We ran MACE-MPA-0 (machine-learned potential) on Ac2Te6Tl3Y [C2/m, monoclinic] ((010)-plane biaxial strain: +1%) and found that its volume is 39.6 Å³ per atom.
We ran DFT-PBEsol on Ge2In2S7 [C2/m, monoclinic] and found that its lowest optical phonon at the zone centre (negative if imaginary) is -189.1 cm⁻¹.
When Al3NP2 [P-4m2] is calculated with PET-MAD-S 1.6 (machine-learned potential), the shear modulus (Hill average) is 67.12 GPa, the Young's modulus (Hill average) is 167.2 GPa, the elastic constant C11 is 206.7 GPa, the elastic constant C12 is 42.93 GPa, the elastic constant C13 is 81.16 GPa and the elastic constant C33 is 161.7 GPa.
When HfNaS2 [R-3m, rhombohedral] is calculated with DFT-r2SCAN, the resistivity times mean free path, ρλ (in the basal plane) is 12.43 10⁻¹⁶ Ω m² and the resistivity times mean free path, ρλ (along c) is 159.5 10⁻¹⁶ Ω m².
When GaTiO [P4/nmm] is calculated with DFT-HSE06, the volume is 14.1 Å³ per atom.
When CdSSeTe2Zn3 [Cm, monoclinic] is calculated with PET-MAD-S 1.6 (machine-learned potential), the volume is 26.1 Å³ per atom.
When S2Ta [R-3m, rhombohedral] is calculated with vdW-DF, the volume is 21.6 Å³ per atom. When S2Ta (Fmm2) is measured, the volume is 35.06 Å³/atom (diffraction).
When Co6LuScTi4 [I4/mmm, tetragonal] (P = 5 GPa) is calculated with DFT-PBEsol, the density of states within about 0.4 eV of the Fermi level is 0.941 states/eV per atom, the spin polarisation near the Fermi level is -0.50 % and the largest spin moment on one atom is 0.153 μB.
We ran DFT-r2SCAN on Y2AgSi [Fm-3m] and found that its density is 5.758 g/cm³, its mean distance to the nearest neighbour is 3.086 Å, its lattice constant a is 7.126 Å and its mean distance from the Y site to its 8 nearest neighbours is 3.086 Å.
When PbS4Sr2 [P21/m, monoclinic] (at the lattice parameters of Sr2GeS4) is calculated with DFT-r2SCAN (remark: doubtful), the mean electronic relative permittivity is 5.766 and the long-wavelength refractive index (mean over directions) is 2.401.
When BaCrF6 [R-3m, rhombohedral] ((0001)-plane biaxial strain: +0.5%) is calculated with DFT-PBEsol, the lowest optical phonon at the zone centre (negative if imaginary) is 25.18 cm⁻¹.
We ran DFT-r2SCAN on NbSe8TaY2 [C2, monoclinic] and found that its formation energy is -1.30 eV per atom.
We ran DFT-HSE06 on HfZrV2Si2 [I4mm] and found that its density of states within about 0.2 eV of the Fermi level is 0.360 states/eV per atom, its shear modulus (Hill average) is 78.50 GPa, its Young's modulus (Hill average) is 204.2 GPa, its elastic constant C11 is 216.9 GPa, its elastic constant C12 is 191.9 GPa and its elastic constant C13 is 90.43 GPa.
When C2N2Ru3Ti [I4/mmm, tetragonal] is calculated with DFT-PBEsol, the formation energy is 0.20 eV per atom.
We ran DFT-r2SCAN on PS3Sb2Sc6 [C2/m, monoclinic] and found that its volume is 20.4 Å³ per atom.
When CaSiZn [I41md, tetragonal] is calculated with HISS, the elastic constant C33 is 170.4 GPa, the elastic constant C44 is 37.41 GPa, the Poisson's ratio (Hill average) is 0.242, the longitudinal speed of sound in a polycrystal is 5.655 km/s, the transverse speed of sound in a polycrystal is 3.300 km/s and the elastic Debye temperature is 392.2 K.